First-principles data

Crystal	Symmetry	Case	Theory	Result	experiment
Mg2Si	No. 225	-	DFT-PBE	longitudinal speed of sound in a polycrystal 7.639 km/s; transverse speed of sound in a polycrystal 4.804 km/s; elastic Debye temperature 567.0 K	Debye temperature = 450 K (300 K)
α-AlF3	-	at 10 GPa	DFT (LDA)	volume 8.8 Å³/atom	AlF3 (R-3c) at ambient pressure: volume = 10.90 Å³/atom (diffraction)
rock-salt ScAs	Fm-3m	+2.4% biaxial strain in the (001) plane	DFT (r2SCAN)	resistivity times mean free path, ρλ (along c) 54.14 10⁻¹⁶ Ω m²; energy relative to the unstrained cell 15.36 meV/atom; mean in-plane stress, positive in tension 4.695 GPa	-
WC-type NbN	P-6m2	-	DFT-PBEsol	density of states within about 0.2 eV of the Fermi level 0.125 states/eV per atom; shear modulus (Hill average) 228.7 GPa; Young's modulus (Hill average) 560.0 GPa; elastic constant C11 604.9 GPa; elastic constant C12 221.6 GPa; elastic constant C13 148.6 GPa	NbN (hexagonal): Young's modulus = 480 GPa; NbN (phase not stated): shear modulus = 156 GPa (isotropic average)